DFT results

[GGA-PBEsol] InPbI2Br (Cm), on the lattice of InSnI2Br (remark: without LO-TO splitting): highest zone-center phonon frequency = 130 cm⁻¹
[GGA-PBEsol] SnAu (P6/mmm): lowest optical phonon at the zone centre (negative if imaginary) = -40.15 cm⁻¹
[MACE-MPA-0 (machine-learned potential)] Ga₂CuLaMg (I4̄m2): formation energy = -0.42 eV per atom
[TASK] Ge₂N₂O (I4/mmm): calculated band gap = 0.32 eV
[r²SCAN] magnesium sulphate (MgSO₄) (I4₁/amd): calculated smallest direct gap = 6.813 eV
[r²SCAN+rVV10+SOC] ordered PbSe₀.₅Te₀.₅ (P3̄m1): calculated band gap = 0.20 eV [expt.: PbSe0.5Te0.5 (alloy, Fm-3m): band gap 0.3 eV (300 K, optical gap)]
[SevenNet-l3i5 (machine-learned potential)] Zr₂CAs (P6₃/mmc): formation energy = -1.02 eV per atom
[PET-OMat-S (machine-learned potential)] WMoAl10 (P312) (remark: without LO-TO splitting): highest zone-center phonon frequency = 392 cm⁻¹
[r²SCAN] Sn₄Sr₂Sb₃As (Cm) (remark: doubtful: the gap is so narrow that the bands may be inverted): hole mass (harmonic mean over directions) = 0.383 m_e
[GGA-PBEsol] ZnAuZr₂ (P4mm): calculated band gap = 0.00 eV
[GGA-PBEsol] Ba₂CN₂Br₂ (C2/m): mean electronic relative permittivity = 3.503, long-wavelength refractive index (mean over directions) = 1.872
[r²SCAN0] Al₂InPAs₂ (P3m1): calculated band gap = 2.42 eV
[BLYP] Ga₄Se₂Te₃S (P1): hole mass (harmonic mean over directions) = 0.835 m_e
[r²SCAN] Au₅Os (Cmmm): formation energy = 0.46 eV per atom
[HSE] iron disilicide (FeSi₂) (I4/mcm) (remark: not the ground state): net magnetic moment = 0.47 μB per atom
[GAM] Zn₂NaRbP₂ (P3̄m1): formation energy = -0.21 eV per atom
[GGA-PBEsol] MgGeN2 (I-42d): long-wavelength refractive index (mean over directions) = 2.258, birefringence (extraordinary less ordinary index) = 0.091
[r²SCAN] Ga₂ZnCu₂Mg (P3̄m1), in the unit cell of MgIr₂ZnGa₂: mean distance to the nearest neighbour = 2.559 Å, mean distance from the Cu site to its 14 nearest neighbours = 2.894 Å
[GFN1-xTB (tight binding)] Si₂Ge₃C (Imm2), external pressure of 20 GPa: density of states within about 0.2 eV of the Fermi level = 0.065 states/eV per atom
[r²SCAN] SrCoSi (P4/nmm): resistivity from phonons at 300 K (in the basal plane) = 19.61 μΩ cm, resistivity from phonons at 300 K (along c) = 14.88 μΩ cm, electron-phonon coupling constant λ = 0.173, electrons' mean free path at 300 K = 13.03 nm
[r²SCAN] InNi₃Si₂ (P6/mmm): density of states within about 0.2 eV of the Fermi level = 0.286 states/eV per atom, Drude plasma energy (mean over directions) = 4.934 eV, Drude plasma energy (in the basal plane) = 3.577 eV, Drude plasma energy (along c) = 6.888 eV, resistivity times mean free path, ρλ (mean over directions) = 14.94 10⁻¹⁶ Ω m², resistivity times mean free path, ρλ (in the basal plane) = 23.54 10⁻¹⁶ Ω m²
[SevenNet-0 (machine-learned potential)] Hg7STe6 (R-3m): volume = 28.1 Å³ per atom
[PET-OMat-S (machine-learned potential)] CuAgYMg (F4̄3m): bulk modulus = 65 GPa
[r²SCAN+D3(BJ)] BaOBr (C2/m): volume = 25.7 Å³ per atom